First-principles data

[r²SCAN] CsY4BiTe4 (space group R-3m): ρ = 5.96 g cm⁻³, ΔE vs. competing phases = 11 meV/atom, cohesive energy of the solid = 4.36 eV atom⁻¹, electronic density of states at the Fermi level N(E_F) = 0.36 per eV per atom
[r2SCAN+D4] MoSi2 (space group P63/mmc): atomic volume = 15.3 Å3/atom [measured: MoSi2 (I4/mmm): volume 13.42 Å³/atom (diffraction)]
[Boltzmann equation in PET-MAD, on a structure that the potential relaxed and DFT didn't] La3Sc2Ga3O12 (space group Ia-3d), temperature: 300: coherence (tunnelling) conductivity normalised to total κ_L at 300 K (BTE, MLIP force constants) = 11.39 %, fraction of the scattering of heat-carrying phonons arising from four-phonon (4ph) processes at 300 K in a Boltzmann transport calculation with a machine learning interatomic potential (MLIP) = 1.9 %, κ-weighted median phonon MFP (MLIP, BTE, 300 K) = 118.7 nm, κ_L along a at 300 K (MLIP, BTE) = 6.72 W/(m K), κ_L along b at 300 K (BTE, MLIP) = 6.72 W/(m K), c-axis lattice thermal conductivity at 300 K from the Boltzmann transport equation with a machine-learned potential = 6.72 W/(m K)
[r2SCAN+rVV10] (0 0 1)-oriented Zn4SbAsI2 surface (space group I-42m): surface energy γ = 0.36 J/m^2
[r2SCAN+U] CsCuO (space group P21/c): formation energy per atom = -1.11 eV atom⁻¹
[HSE] half-Heusler HfCoSb (space group F-43m), temperature: 300: phonon thermal conductivity in the direction of highest conductivity at 300 K from HSE06 Boltzmann transport calculations = 23.39 W/(m K), Tr(κ_L)/3 of the isotope-pure crystal at 300 K from the phonon Boltzmann equation with HSE06 = 23.81 W/(m K), τ_4ph⁻¹/τ_tot⁻¹ for heat-carrying phonons at T = 300 K (HSE06, Boltzmann equation) = 3.4 %, κ-weighted median phonon MFP (HSE06, BTE, 300 K) = 64.9 nm, a-axis lattice thermal conductivity at 300 K (BTE, HSE06) = 23.39 W/(m K), phononic thermal conductivity κ_ph parallel to the crystallographic b axis at 300 K from the BTE at the HSE06 level = 23.39 W/(m K) [measured: thermal conductivity 12 W/(m K) (half-Heusler, 298 K)]
[r2SCAN+D4] (1 0 0)-oriented ZnS surface (space group Pnma): surface energy γ = 0.31 J/m^2
[r²SCAN] Li2Ba4SrGa2P4H2S2 (space group P21/c): calculated bandgap = 1.44 eV
[r2SCAN+U] MgRh2TiO6 (space group R3): proportion of the positive part of the thermal expansion coefficient α at 300 K cancelled by phonons with Grüneisen parameter γ < 0, from r2SCAN with a Hubbard U correction = 0.00 %, mean linear CTE at 300 K (r2SCAN+U, full QHA) = 6.0 ppm/°C
[Boltzmann equation in PET-OMat, on a structure that the potential relaxed and DFT didn't] Ba3Sr2Co2N4 (space group Pccn), temperature: 300: average κ_L at 300 K (MLIP, BTE) = 1.19 W/(m K), lattice thermal conductivity along the most conductive direction at 300 K from the Boltzmann transport equation with a machine-learned potential = 1.30 W/(m K), phonon thermal conductivity κ_ph in the direction where it is lowest, from the Boltzmann equation with an ML potential at 300 K = 1.12 W/(m K), κ_ph anisotropy ratio (max/min, 300 K, MLFF + BTE) = 1.15, average isotopically pure lattice thermal conductivity at 300 K (BTE, machine-learning potential) = 1.19 W/(m K), mean ratio of phonon linewidth to phonon frequency at 300 K from the Boltzmann equation with MLIP force constants = 4.64 %
[PBE0] ErBO3 (space group P-1) (remark: 4f levels left out): calculated minimum vertical gap between the valence and conduction bands = 7.70 eV
[r²SCAN] KMnSe2 (space group R-3m): calculated bandgap = 0.00 eV